PBEsol+D3(BJ) run on BaMgTe2 (space group R3m) finished: volume = 32 Å^3/atom
rSCAN run on ZnPbPAs (space group R3m) finished: volume = 25 Å^3/atom
PET-MAD-S 1.6 (machine-learned potential) run on K2HfBrI5 (space group I4mm) finished: volume = 41 Å^3/atom
GGA-PBEsol run on MgPb2SnSe4 (space group C2/m), under an applied pressure of 3 GPa finished: volume = 25 Å^3/atom
PET-MAD-S 1.6+D3(BJ) (machine-learned potential) run on ordered Mg0.5Zn0.5PbBr4 (space group C2/m), uniaxial strain ∥ [010]: -3% finished: volume = 30 Å^3/atom
DFT-LDA run on ZnCd2Se3 (space group P3m1), uniaxial strain ∥ [0001]: -3% finished: volume = 25 Å^3/atom
GGA-PBEsol run on Ni3NCl2I (space group Pm) finished: volume = 18 Å^3/atom
DFT-LDA run on CaO (space group Cmcm) finished: volume = 14 Å^3/atom [experiment: CaO (Fm-3m): volume = 13.92 Å³/atom (300 K, diffraction)]
r²SCAN run on TaMnIr2 (space group P4/mmm) (remark: doubtful: it relaxed to a cell whose proportions differ from the given one's by over 8%) finished: volume = 15 Å^3/atom
DFT-LDA run on CsMg3ZnPAs2 (space group Pmm2) finished: volume = 24 Å^3/atom
GGA-PBEsol run on CdHf3N4 (space group Pm-3m) finished: volume = 12 Å^3/atom
PET-MAD-S 1.6 (machine-learned potential) run on TiPtSi (space group F-43m), biaxially strained by +1% in the (001) plane finished: volume = 17 Å^3/atom
DFT-LDA run on Sc2RhNi (space group P4/mmm) finished: volume = 15 Å^3/atom
HISS run on MgLu3O (space group Pm-3m) finished: volume = 21 Å^3/atom
r²SCAN run on Ba2PdH4 (space group I4/mmm) finished: volume = 18 Å^3/atom
GGA-PBEsol run on A15 V3Al, uniaxial strain ∥ [110]: +0.75% finished: volume = 13 Å^3/atom
optB88-vdW run on SrIn2H2 (space group P-3m1) finished: volume = 20 Å^3/atom
PET-OMAD-S (machine-learned potential) run on PdAgZn2 (space group Fm-3m) finished: volume = 14 Å^3/atom
SevenNet-l3i5 (machine-learned potential) run on Ti4CuAl3 (space group P3m1) finished: volume = 16 Å^3/atom
PET-OMAD-S+D3(BJ) (machine-learned potential) run on Al3PAs2 (space group P63mc) finished: volume = 21 Å^3/atom
MACE-MPA-0+D3(BJ) (machine-learned potential) run on BaSr2NiO4 (space group C2/c), under an applied pressure of 7.5 GPa finished: volume = 15 Å^3/atom
AM05 run on BaCuSi2P3 (space group P21/m) finished: volume = 21 Å^3/atom
HSE run on YSc2S3 (space group P-3m1) finished: volume = 19 Å^3/atom
r²SCAN run on LaAuGa6 (space group P4/mmm), biaxially strained by +1% in the (100) plane finished: volume = 20 Å^3/atom
HSE run on MgCdPt2In2 (space group P-4m2) finished: volume = 22 Å^3/atom
HSE run on FeRh4Ge3 (space group P4/mmm) finished: volume = 14 Å^3/atom
MS2 run on CsRbS (space group F-43m) finished: volume = 42 Å^3/atom
PET-OMAD-S+D3(BJ) (machine-learned potential) run on Al6P2As3Sb (space group P-4m2) finished: volume = 22 Å^3/atom
r²SCAN run on L12 TiNi3 (space group Pm-3m) finished: volume = 11 Å^3/atom [experiment: TiNi3 (P63/mmc): volume = 11.67 Å³/atom (diffraction)]
r²SCAN run on MnCuAl (space group P4/nmm) finished: volume = 12 Å^3/atom
vdW-DF-C09 run on SrNb2O6 (space group C2/m) finished: volume = 15 Å^3/atom [experiment: SrNb2O6 (P21/c): volume = 13.18 Å³/atom (diffraction)]
mBEEF run on CaNiAgSi2 (space group F222) finished: volume = 17 Å^3/atom